Calculated properties

Formula & Symmetry & System & Functional & Remark & Calculated E$_g$ (direct) [eV] & experiment \\
\hline
TiSiN$_2$O & Cc, #9 & +1.2% equibiaxial strain in (001) & DFT-LDA & - & 2.433 & - \\
Ba$_2$ZrHfO$_6$ & P4/mmm, #123 & - & hybrid DFT (HSE06) & - & 5.014 & - \\
GaNbO$_4$ & P2$_1$/c, #14 & at the lattice parameters of AlNbO$_4$ & DFT (PBE) & - & 2.257 & - \\
BaSe2 & I4/mmm & - & DFT (PBEsol) & - & 1.010 & - \\
SnGe$_2$O$_6$ & C2, #5 & (010) in-plane biaxial strain of +2%, no out-of-plane cell relaxation & DFT (PBE) & - & 2.558 & - \\
InGa$_5$N$_6$ & Cm, #8 & +1% equibiaxial strain in (001) & HSE06@PBE & - & 2.148 & - \\
Cs2FCl & R-3m & -1.2% biaxial strain in the (0001) plane & DFT-LDA & - & 4.556 & - \\
BPO4 & P1 & -3% biaxial strain in the (001) plane, other dimensions held & DFT (PBEsol) & - & 5.703 & - \\
AlBN2 & P-6m2 & - & DFT (r2SCAN) & - & 2.885 & - \\
cubic SrZrO3 & Pm-3m & - & GW (G0W0 from PBE) & - & 5.271 & - \\
K2Si2O5 & I41/a & - & DFT (PBE) & - & 4.543 & - \\
α-Na$_2$CO$_3$ & - & +1.5% equibiaxial strain in (0001) & DFT (r2SCAN) & - & 3.822 & - \\
SnMgSSe & Pmm2, #25 & at the lattice parameters of PbMgSSe & DFT (PBEsol) & doubtful: the gap is so narrow that the bands may be crossed or inverted & 1.170 & - \\
GaAlNP & Pmm2 & +2% biaxial strain in the (001) plane, other dimensions held & r²SCAN+D3(BJ) & - & 0.233 & - \\
CuPt-ordered GaP$_{0.5}$As$_{0.5}$ & - & - & HSE06@PBE & - & 1.803 & GaP0.5As0.5 (alloy, F-43m): smallest direct gap = 2.04 eV (polycrystal, 1e+17 carriers per cm³, 300 K, electroreflectance) \\
PbSnS$_2$ & R$\bar{3}$m, #166 & at the lattice parameters of PbSnSe$_2$ & HSE06@PBE & - & 0.515 & - \\
CsCd$_4$As$_3$ & P4/mmm, #123 & - & HSEsol & - & 0.747 & - \\
rhombohedral GeTe & - & (0001) in-plane biaxial strain of +2%, no out-of-plane cell relaxation & HSE03 & - & 0.739 & - \\
Bi$_2$O$_3$ & Fd$\bar{3}$m, #227 & -0.5% equibiaxial strain in (111) & DFT-LDA & - & 2.217 & unstrained Bi2O3 (β, tetragonal, P-421c): band gap = 2.58 eV \\
WSeS & Cm & -2% biaxial strain in the (001) plane & PBE+D3(BJ) & - & 1.734 & WSeS (alloy, P63/mmc): optical gap = 1.77 eV (1 layer, micro-photoluminescence peak) \\
In2Ga2SeTe3 & Fmm2 & -3% biaxial strain in the (100) plane & DFT (r2SCAN) & doubtful: the gap is so narrow that the bands may be crossed or inverted & 0.573 & - \\
ordered AlP$_{0.5}$As$_{0.5}$ & R3m, #160 & +2% equibiaxial strain in (0001) & DFT (r2SCAN) & - & 2.357 & - \\
GeSnO$_3$ & Pm$\bar{3}$m, #221 & - & HSE06@PBE & - & 3.694 & - \\
HgAs$_2$O$_6$ & P$\bar{3}$1m, #162 & - & revPBE & - & 1.103 & - \\